Calculated properties

| Formula | Space group | Case | lab value | Method | Result |
|---|---|---|---|---|---|
| fluorite-type SrCl₂ | Fm3̄m, cubic | -4.5% uniaxial deformation along [111], cell otherwise fixed | unstrained SrCl2 (Fm-3m): band gap 7.5 eV (Cl K and L2) | PBE+D3 | calculated energy gap 5.5 eV |
| β-Li₃N | P6₃/mmc, hexagonal | - | - | GGA-PBE | m_e* 0.34 m_0 |
| wurtzite ZnTe | P63mc | - | volume 27.59 Å³/atom (diffraction) | LDA | volume 27 A^3/atom |
| rutile ZnF₂ | - | - | shear modulus 39.4 GPa, C11 125.5 GPa, C12 91.8 GPa, C13 83 GPa | GGA-PBEsol | arithmetic mean of the Voigt and Reuss shear moduli 35.33 GPa; E_VRH 95.96 GPa; single-crystal elastic constant C11 126.5 GPa; single-crystal elastic constant C12 99.48 GPa; single-crystal elastic constant C13 95.10 GPa |
| Ba₄SeO₃ | Pm3̄m, cubic | - | - | GGA-PBE | directionally averaged hole effective mass (harmonic mean) 1.199 m_0; arithmetic mean of the Voigt and Reuss shear moduli 30.10 GPa; E_VRH 75.63 GPa; maximum phonon frequency at Γ (simulation cell) 211.7 1/cm; Poisson's ratio ν_H in the Hill approximation 0.257; longitudinal sound velocity v_l (polycrystalline) 4.156 km/s |
| BN | F-43m | - | - | LDA | directionally averaged hole effective mass (harmonic mean) 0.525 m_0 |
| ordered CdTe₀.₂₅S₀.₇₅ | Cm, monoclinic | - | - | PBE+D3 | m_e* 0.10 m_0 |
| Ti₂HfC₂N | I4mm, tetragonal | - | - | PET-OMat-S (machine-learned potential) | heat of formation -1.2 eV/atom |
| 4H-Ag | P6₃/mmc, hexagonal | - | Ag (fcc, Fm-3m): Debye temperature 215 K (298 K) | r²SCAN | θ_D from the mean sound velocity 220.5 K |
| KYSe₂ | R3̄m, rhombohedral | - | - | HSE06@PBE | calculated energy gap 2.8 eV |
| Pd₂AgSn | P6̄m2, hexagonal | - | - | vdW-DF-cx | volume 19 A^3/atom |
| CuAu-ordered InGaP2 | P-4m2 | -2% biaxial strain in the (001) plane | - | GGA-PBEsol | longitudinal sound velocity v_l (polycrystalline) 5.411 km/s; polycrystalline transverse sound velocity 2.949 km/s; θ_D from the mean sound velocity 348.4 K |